Computed values

With DFT (PBEsol), we obtain for the Ni-Au compound Ni4Au in C2/m, no. 12 (remark: doubtful: it relaxed to a cell whose proportions differ from the given one's by over 8%) a volume per atom of 12 Å^3/atom.
With MACE-MPA-0 (machine-learned potential), we obtain for ordered SnAs0.8P0.2 in I4/mmm, no. 139 a volume per atom of 23 Å^3/atom.
With DFT (PBEsol), we obtain for Ti2Sn in Cmcm a volume per atom of 18 Å^3/atom. In the lab, Ti2Sn (P63/mmc) shows a volume of 17.81 Å³/atom (diffraction).
Calculations on PtPdAgB in R3m with PET-OMAD-S (machine-learned potential) yield a volume per atom of 14 Å^3/atom.
With SevenNet-0+D3(BJ) (machine-learned potential), we obtain for K2Cd2F2Br3Cl in Pm a volume per atom of 28 Å^3/atom.
Calculations on Ba2AuP in R3m with r2SCAN meta-GGA yield a volume per atom of 37 Å^3/atom.
Calculations on the lithium palladium iodide Li2PdI6 in P-31m, no. 162 with PET-OMAD-S+D3(BJ) (machine-learned potential) yield a volume per atom of 28 Å^3/atom.
With MACE-MPA-0 (machine-learned potential), we obtain for the strontium calcium zinc oxide SrCa3Zn4O8 in Pm, no. 6 a volume per atom of 13 Å^3/atom.
With MACE-MPA-0 (machine-learned potential), we obtain for Pt3Ge4 in C2/m a volume per atom of 18 Å^3/atom.
Calculations on ordered PbS0.2Se0.8 in Immm, no. 71 with DFT (PBEsol) yield a volume per atom of 28 Å^3/atom.
With r2SCAN meta-GGA, we obtain for the Y-V-Rh compound Y2VRh3 in R-3m, no. 166 a volume per atom of 18 Å^3/atom.
With DFT (PBEsol), we obtain for the Ti-W-Ru compound Ti2WRu in P4/mmm, no. 123 a volume per atom of 15 Å^3/atom.
Calculations on the Ag-Zn-Ga compound Ag2Zn8Ga in C2/m, no. 12 with PET-OMat-S (machine-learned potential) yield a volume per atom of 16 Å^3/atom.
Calculations on the Fe-Co-Pd compound FeCo5Pd in R3m, no. 160 with DFT (PBEsol) yield a volume per atom of 11 Å^3/atom.
Calculations on MoSSe in Pmma with HSE06+D3 yield a volume per atom of 19 Å^3/atom.
Calculations on HfSiO4 in I41/amd with DFT (PBEsol) yield a volume per atom of 11 Å^3/atom. In the lab, it shows a volume of 10.73 Å³/atom (diffraction).